{"compound": "LaZn2As2", "space_group": "P-3m1", "method": "PBEsol", "lowest optical phonon at the zone centre (negative if imaginary) [cm⁻¹]": 75.88}
{"compound": "In6GaBi", "space_group": "P4/mmm", "system": "lead incorporated on the indium sublattice (Pb_In) (next to 4 Ga and 8 In), substituted fraction x = 1/24", "method": "PET-MAD-S 1.6 (machine-learned potential)", "substitution energy [eV]": 0.13}
{"compound": "Sb2SeTe2", "space_group": "P21/m", "system": "2D slab, 2-layer", "expt.": "bulk Sb2SeTe2 (alloy, R-3m): band gap = 0.38 eV (4.2 K, infrared transmission)", "method": "HSE06+D3", "calculated smallest direct gap [eV]": 0.801}
{"compound": "NaSrAs(110) slab", "space_group": "F-43m", "system": "12.6-Å-thick slab", "method": "HSE06", "ionization energy [eV]": 3.92}
{"compound": "Mo3Al8", "space_group": "C2/m", "system": "gold incorporated on the aluminum sublattice (Au_Al) (site 4 of 4), substituted fraction x = 1/24", "method": "r2SCAN", "lattice constant a [Å]": 9.174, "lattice constant b [Å]": 3.673, "lattice constant c [Å]": 10.02, "mean distance from the doped site to its 12 nearest neighbours [Å]": 2.798, "change in volume per atom [%]": 0.769}
{"compound": "Ac", "space_group": "Fm-3m", "method": "LAK", "density of states within about 0.4 eV of the Fermi level [states/eV per atom]": 1.550}
{"compound": "NaO2Cl(010) slab", "space_group": "C2/c", "system": "12.9-Å-thick slab", "method": "r2SCAN+rVV10", "calculated band gap [eV]": 2.85}
{"compound": "Ni2CuAl3", "space_group": "P4/mmm", "system": "palladium incorporated on the copper sublattice (Pd_Cu), substituted fraction x = 1/4", "method": "HSE06", "substitution energy [eV]": -1.55}
{"compound": "Ca2LaN2", "space_group": "R-3m", "system": "(11-20) surface, 3.7 Å film", "method": "HISS", "work function [eV]": 1.80}
{"compound": "CaLaPd5P2", "space_group": "P4/mmm", "system": "zirconium incorporated on the lanthanum sublattice (Zr_La), substituted fraction x = 1/4", "method": "r2SCAN", "density of states within about 0.4 eV of the Fermi level [states/eV per atom]": 0.274}
{"compound": "Mg4Y3Cu2", "space_group": "C2/m", "method": "r2SCAN", "formation energy [eV/atom]": -0.09}
{"compound": "Al2AsSb(11-20) slab", "space_group": "P3m1", "system": "4.2-Å-thick slab", "method": "PBEsol", "surface energy [J/m2]": 0.54}
{"compound": "Bi2Ge3O9", "space_group": "P63/m", "system": "Si substituting for O (next to 1 Ge), 1 in 18", "method": "PBEsol", "calculated widest gap near the Fermi level [eV]": 1.329, "calculated gap between filled and empty levels [eV]": 1.329}
{"compound": "LiH2AsOF6", "space_group": "Imma", "system": "neutral fluorine vacancy (V_F) (site 1 of 2), supercell of 44 atoms", "method": "DD-RSH-CAM", "remark": "doubtful: differences from other cells or methods may come from unequal k-meshes, smearings or other settings", "largest spin moment on one atom [μB]": 0.187}
{"compound": "Ge2Si3", "space_group": "I-4m2", "system": "neutral Si vacancy (site 3 of 3), 30-atom cell", "method": "r2SCAN", "mean outward shift of the defect site's first shell of neighbours [Å]": -0.147, "largest shift of a host atom [Å]": 0.243}
{"compound": "Ca3PdIn3Sn2", "space_group": "P-62m", "method": "HSE03", "density of states within about 0.2 eV of the Fermi level [states/eV per atom]": 0.245}
{"compound": "WMo2O6", "space_group": "P42/mnm", "method": "PBEsol", "bulk modulus [GPa]": 293}
{"compound": "MAX-phase Mo2GaC", "system": "silicon incorporated on the carbon sublattice (Si_C), substituted fraction x = 1/8", "method": "HSE06", "substitution energy [eV]": 2.14}
{"compound": "Ca3Ga4Si2", "space_group": "C2/m", "method": "PBEsol", "volume [Å³/atom]": 21.3}
{"compound": "Ti2Sn(001) slab", "space_group": "Cmcm", "system": "8.9-Å-thick slab", "method": "BEEF-vdW", "remark": "doubtful: it includes the strain energy of another functional's geometry", "surface energy [J/m2]": 1.60}
{"compound": "Ti2TaMoSi4", "space_group": "Pmm2", "system": "neutral Mo-on-Ti antisite (next to 4 Mo, 6 Si and 2 Ti), 32-atom cell", "method": "r2SCAN", "mean outward shift of the defect site's first shell of neighbours [Å]": -0.011, "largest shift of a host atom [Å]": 0.062}
{"compound": "Ta8Pt", "space_group": "Fmmm", "method": "PBEsol", "lowest optical phonon at the zone centre (negative if imaginary) [cm⁻¹]": 92.02}
{"compound": "LaNiCuSi2(100) slab", "space_group": "I-4m2", "system": "8.2-Å-thick slab", "method": "r2SCAN", "surface energy [J/m2]": 1.56}
{"compound": "BaSbAs(11-20) slab", "space_group": "P3m1", "system": "14.4-Å-thick slab", "method": "MVS", "work function [eV]": 3.61}
{"compound": "Fe3As(111) slab", "space_group": "Pm-3m", "system": "6.2-Å-thick slab", "method": "r2SCAN+rVV10", "density of states within about 0.2 eV of the Fermi level [states/eV per atom]": 0.852, "spin polarisation near the Fermi level [%]": -51.55, "largest spin moment on one atom [μB]": 3.021, "orbital moment of the most magnetic element [μB]": 0.048}
{"compound": "Cu2ZnGeTe4", "space_group": "I-4", "system": "zirconium incorporated on the zinc sublattice (Zr_Zn), substituted fraction x = 1/4", "method": "r2SCAN+rVV10", "remark": "doubtful: it includes the strain energy of another functional's geometry", "substitution energy [eV]": 0.26}
{"compound": "Co3CuNi4", "space_group": "P2/m", "method": "HSE06", "remark": "doubtful: it includes the strain energy of another functional's geometry", "formation energy [eV/atom]": -0.02}
{"compound": "BaSi6", "space_group": "Cmcm", "method": "PBEsol", "density of states within about 0.4 eV of the Fermi level [states/eV per atom]": 0.315}
{"compound": "CdHg2Se2Te(110) slab", "space_group": "Cmc21", "system": "13.2-Å-thick slab", "method": "SOGGA", "remark": "doubtful: it includes the strain energy of another functional's geometry", "surface energy [J/m2]": 0.20}
{"compound": "Zn7S4Te3", "space_group": "R3m", "system": "neutral zinc vacancy (V_Zn) (site 3 of 7), 42-atom supercell, elemental reference states", "method": "MACE-MPA-0 (machine-learned potential)", "formation energy [eV]": 2.94}
{"compound": "MgZnSSe", "space_group": "Pm", "method": "r2SCAN", "lattice constant a [Å]": 6.951, "lattice constant b [Å]": 3.998, "lattice constant c [Å]": 13.07}
{"compound": "Ti2CoIrRh2", "space_group": "P2/c", "method": "HSE06", "calculated band gap [eV]": 0.00}